| Compound | Symmetry | Case | Functional | Remark | Result | experimental value |
|---|---|---|---|---|---|---|
| Ga$_{6}$N$_{5}$P | Cm | - | GGA-PBEsol | - | Voigt–Reuss–Hill shear modulus 87.05 GPa; E$_{VRH}$ 220.6 GPa; Poisson's ratio (Hill) 0.267; theoretical Vickers hardness (H$_{v}$, empirical model) 13.14 GPa | - |
| AlO$_{6}$Pb$_{2}$Ta | Fm$\bar{3}$m | - | MACE-MPA-0 (machine-learned potential) | - | formation enthalpy -2.4 eV per atom | - |
| VCrH | Cm | (010) surface, 7.2 Å film | GGA-PBE | doubtful | work function Φ 3.9 eV | - |
| CaAg | Cmcm | (100) surface, 8.2 Å film | PBE+D3(BJ) | - | work function Φ 2.9 eV | - |
| Zr2CN | R-3m | (11-20) surface, 6.5 Å film | GGA-PBE | doubtful: it includes the strain energy of another functional's geometry | surface energy σ 3.0 J/m^2 | - |
| HfN$_{6}$NbTi$_{2}$Zr$_{2}$ | Pm | vanadium substituting for Zr (site 1 of 2), 1 in 4 | GGA-PBE | doubtful: it includes the strain energy of another functional's geometry | ΔE$_{sub}$ 1.6 eV | - |
| L11 CuNi | - | - | EAM (force field) | - | volume per atom 11 Å^3/atom | - |
| wurtzite InN | P63mc | (10-10) surface, 6.1 Å film | GGA-PBEsol | - | theoretical direct band gap 0.598 eV | bulk InN (P63mc): band gap = 0.7 eV (photoluminescence) |
| rutile (O$_{2}$Ti) | - | - | r²SCAN | - | volume per atom 10 Å^3/atom | volume = 10.39 Å³/atom (diffraction) |
| ZrTiSi4 | Amm2 | neutral Ti vacancy, 30-atom cell, from the pure elements | GGA-PBE | - | E$_{f}$ 2.8 eV | - |
| half-Heusler LuNiSb | F$\bar{4}$3m | Sc$_{\mathrm{Lu}}$ defect, 1 in 8 | GGA-PBEsol | - | ΔE$_{sub}$ -0.1 eV | - |
| HfZrTiN3 | P3m1 | F substituting for N (next to 3 Ti and 3 Zr), 1 in 12 | GGA-PBE | - | D(E) averaged from about 0.4 eV below to about 0.4 eV above E$_{F}$ 0.378 states/eV per atom | - |
| Al$_{3}$N$_{2}$P | P3m1 | - | r²SCAN | - | D(E) averaged from about 0.4 eV below to about 0.4 eV above E$_{F}$ 0.033 states/eV per atom | - |
| (11$\bar{2}$0) ordered AlAs$_{0.5}$P$_{0.5}$ surface | P3m1 | 3.9 Å film | rSCAN | doubtful: it includes the strain energy of another functional's geometry | surface energy σ 0.7 J/m^2 | - |
| Janus PtSSe | P3m1 | neutral S interstitial, 27-atom cell | PBE+D3(BJ) | - | largest displacement of a host atom 1.642 Å | - |
| (110) AlCuTi$_{2}$ surface | Pmmm | 6.9 Å film | WC | doubtful: it includes the strain energy of another functional's geometry | surface energy σ 1.9 J/m^2 | - |
| r-BN | - | freestanding sheet, 1 layer | DFT-LDA | - | directionally averaged hole effective mass (harmonic mean) 0.615 m₀ | - |
| fcc CrH$_{2}$ | - | Hf$_{\mathrm{Cr}}$ defect, 1 in 8 | GGA-PBEsol | not the ground state | D(E) averaged from about 0.4 eV below to about 0.4 eV above E$_{F}$ 0.569 states/eV per atom; near-E$_{F}$ spin polarization 12.97 %; maximum atom-resolved spin moment 1.318 μ_B | - |
| Al$_{5}$GaN$_{6}$ | P3m1 | neutral Vac$_{\mathrm{Al}}$ defect (site 1 of 5), 48-atom cell | r2SCAN+D4 | - | total magnetic moment per cell 2.969 μ_B; maximum atom-resolved spin moment 0.492 μ_B | - |
| InSe | R3m | - | PBE+D3(BJ) | - | volume per atom 29 Å^3/atom | - |
| CaMgSe$_{8}$Sn$_{2}$Zn$_{2}$ | C2 | - | GGA-PBEsol | - | electron effective mass m* 0.19 m₀ | - |
| (001) NbO$_{4}$Sc surface | I4$_{1}$/a | 8.0 Å film | GGA-PBEsol | - | theoretical energy band gap 3.3 eV | bulk NbO4Sc (monoclinic wolframite-type, P2/c): band gap = 4.8 eV (powder, UV-vis diffuse reflectance) |
| Cd4Se3S | P-43m | neutral Se vacancy, 32-atom cell | HSE06@PBE | - | theoretical largest energy gap near the Fermi level 1.482 eV; theoretical E$_{gap}$ (HOMO-LUMO) 1.482 eV | - |
| ordered Sc$_{0.5}$In$_{0.5}$N | I4$_{1}$/amd | Cd$_{\mathrm{In}}$ defect, 12.5% Cd | GGA-PBEsol | - | unit-cell edge length a 4.572 Å; c 9.141 Å; mean distance between the dopant and its 6 nearest neighbours 2.359 Å; relative change in mean atomic volume 0.169 % | - |